Simulation summary

| crystal | space group | system | method | remark | result | observed |
|---|---|---|---|---|---|---|
| ordered Cd0.5Zn0.5S | P3m1, no. 156 | - | PBE0@PBE | - | calculated band gap 2.9 eV | - |
| Nb2NiCo3 | P63/mmc, no. 194 | - | r2SCAN meta-GGA | - | density of states within about 0.4 eV of the Fermi level 1.424 states/eV per atom | - |
| Na2TaNbO6 | P4/m | - | HSE06@PBE | - | calculated band gap 3.8 eV | - |
| Ge2SiN4 | R3m | +4.5% biaxial strain in the (11-20) plane | DFT (PBEsol) | doubtful | hole mass (harmonic mean over directions) 0.954 m_e | - |
| rock-salt AlSb | Fm-3m, no. 225 | - | SevenNet-0 (machine-learned potential) | - | formation energy 0.0 eV/atom | AlSb (zincblende, F-43m): formation enthalpy -50.4 kJ/mol (298.15 K) |
| MgZn3S4 | Pm | - | RPBE | - | volume 22 Å³/atom | - |
| Au4BN2Cl | P4/mmm, no. 123 | - | DFT (PBEsol) | - | density 11.59 g/cm³; mean distance to the nearest neighbour 1.997 Å; lattice constant a 4.321 Å; lattice constant c 6.614 Å; mean distance from the Au site to its 2 nearest neighbours 2.229 Å | - |
| WS2 | P63/mmc, no. 194 | - | GFN1-xTB (tight binding) | - | volume 17 Å³/atom | volume 17.68 Å³/atom (diffraction) |
| RuCo2PtSi4 | R-3m, no. 166 | - | DFT (PBE) | - | formation energy -0.3 eV/atom | - |
| ZrSSe | P3m1, no. 156 | at the lattice parameters of MoSSe | PBE+D3(BJ) | - | density of states within about 0.4 eV of the Fermi level 0.650 states/eV per atom | - |
| Ag3VO4 | C2/c | - | PBE+U | - | lattice constant a 10.50 Å; lattice constant b 5.118 Å; lattice constant c 10.25 Å; β of the conventional cell 116.5 ° | a = 10.176, b = 4.978, c = 10.214 Å (single crystal, 100 K, single-crystal X-ray diffraction, on the paper's own axes) |
| MoSiC2 | P63mc | - | SCAN | - | density of states within about 0.2 eV of the Fermi level 0.401 states/eV per atom | - |